Ca2LaRuO6 [R-3, no. 148], at the lattice parameters of Ba2LaRuO6; HSE06@PBE; largest on-site spin moment 2.025 Bohr magnetons
W3GeSi5 [Fmm2]; LAK (remark: doubtful); density of electronic states g(E) within roughly 0.2 eV on either side of the Fermi level 0.065 states/eV per atom
Pd3NiGe4 [Pm, no. 6], at 2.5 gigapascals; PBE; density of electronic states g(E) within roughly 0.2 eV on either side of the Fermi level 0.304 states/eV per atom
Nb2CuCo [P4/mmm, no. 123], -2% uniaxial deformation along [110]; PBE; cell volume per atom 14.6 Å³ per atom
BaSnZrNbO6 [P4mm, no. 99]; PBE; ΔEf -2.58 eV atom⁻¹
Na2Bi2S3Te [Cm]; PBE; cell volume per atom 26.7 Å³ per atom
Sn3HfTi2O9 [P4mm, no. 99]; HSE06; calculated VBM–CBM gap 2.02 eV
12R-PbI2; optB88-vdW; calculated Eg (direct) 2.263 eV; vs measured: PbI2 (P-3m1): band gap 2.3 eV
ReNb3S4Se4 [P3m1, no. 156]; PBE+D3(BJ); mass per unit volume 6.461 g/cm³; avg. NN distance rNN 2.498 Å; lattice constant a 3.339 Å; lattice parameter c 24.20 Å; average nearest-neighbor distance at the 6-coordinate Re site 2.464 Å
TlCuTiN2 [P-4m2, no. 115]; PBEsol; cell volume per atom 16.1 Å³ per atom
MnPdPt2 [P4mm, no. 99]; MACE-MPA-0 (machine-learned potential); cell volume per atom 15.2 Å³ per atom
GeSiO4 [I-4, no. 82], -2% uniaxial deformation along [100]; PBE0@PBE; calculated Eg (direct) 7.386 eV
PtTe2, ultrathin sheet; PET-OMAD-S+D3(BJ) (machine-learned potential) (remark: without LO-TO splitting); maximum zone-center phonon frequency (no LO-TO splitting) 193 cm⁻¹
RbO [P63/mmc]; LDA; ΔEf -1.25 eV atom⁻¹; vs measured: Rb2O2 (Immm): formation enthalpy -472 kJ/mol, or -1.223 eV/atom (298 K)
Zr3GeO8 [I-42m, no. 121], biaxial ε∥ = +0.8%, (001) plane; rigid-ion Morse (force field); strain energy Es 2.699 meV atom⁻¹; mean biaxial stress (tension positive) 4.813 GPa
HfCuGe [I4/mmm, no. 139]; PBEsol; ΔEf -0.57 eV atom⁻¹
MoP [I4_1md, no. 109]; r2SCAN (remark: without LO-TO splitting); maximum zone-center phonon frequency (no LO-TO splitting) 440 cm⁻¹; vs measured: MoP (P-6m2): highest zone-centre phonon 409 cm⁻¹ (single crystal, Raman at room temperature)
Li2InGaO4 [C2/m, no. 12]; MACE-MPA-0 (machine-learned potential); lowest Γ-point phonon frequency excluding acoustic modes (imaginary reported as negative) 141.8 cm⁻¹
anatase-type ZrO2; GW (G₀W₀@PBEsol); calculated Eg (direct) 6.036 eV; vs measured: ZrO2 (monoclinic, P21/c): smallest direct gap 5.3 eV (electron energy loss spectroscopy)
BaYbPBr [R3m, no. 160], -1.2% uniaxial deformation along [0001]; PET-OMat-S (machine-learned potential) (remark: doubtful: it relaxed to a cell whose proportions differ from the given one's by over 8%); cell volume per atom 29.2 Å³ per atom
SrAuBi [P6_3/mmc, no. 194]; PBE (remark: without LO-TO splitting); maximum zone-center phonon frequency (no LO-TO splitting) 119 cm⁻¹
TaB2 [P6/mmm, no. 191], at the lattice parameters of VB2; PET-OMAD-S (machine-learned potential) (remark: without LO-TO splitting); maximum zone-center phonon frequency (no LO-TO splitting) 965 cm⁻¹
Pt2Pd2GeSi3 [Pm, no. 6]; PET-MAD-S 1.6 (machine-learned potential); incompressibility 155 GPa
Al5Sb4Bi [I-4m2, no. 119]; PET-OMAD-S (machine-learned potential); C44 36.38 GPa